Calculated properties

Formula  Symmetry  System  Functional  Computed bandgap energy [eV]  lab value
ordered Ge₀.₁₂₅Si₀.₈₇₅  Pm  +2.4% uniaxial strain along [001]  GFN1-xTB (tight binding)  0.16  -
Be₂RuPt  P4/mmm  +3.6% shear strain between [100] and [001]  r²SCAN+rVV10  0.00  -
SnGeSi₂O₈  Cmmm  +1.6% biaxial strain in the (001) plane  SCAN  2.58  -
ZrN (zirconium nitride)  P6₃/mmc  -1% biaxial strain in the (11-20) plane  DFT-LDA  0.00  unstrained ZrN (Fm-3m): band gap = 0 eV (a metal, no gap)
W2MoSi6  C222  +1.5% biaxial strain in the (001) plane  DFT (PBEsol)  0.00  -
SnPtS4  P3m1  -2.4% uniaxial strain along [11-20]  HSE06@PBE  1.38  -
w-indium nitride  -  -  PBE0  1.42  band gap = 0.69 eV (wurtzite, 0 K)
TiSnSe₄  Imma  -  DFT (PBE)  0.00  -
PtNi₃GeSi₃  Pm  +1.6% biaxial strain in the (001) plane  DFT (r2SCAN)  0.00  -
ordered In₀.₅Ga₀.₅S  -  free-standing 2D crystal, on the lattice of InGaSe2  PBE+D3(BJ)  1.31  -
HfTi₃VN₅  Cm  -  DFT (PBE)  0.00  -
SrSnO₃ (strontium stannate)  Imma  -  HSE06@PBE  2.97  SrSnO3 (Pnma): band gap = 3.93 eV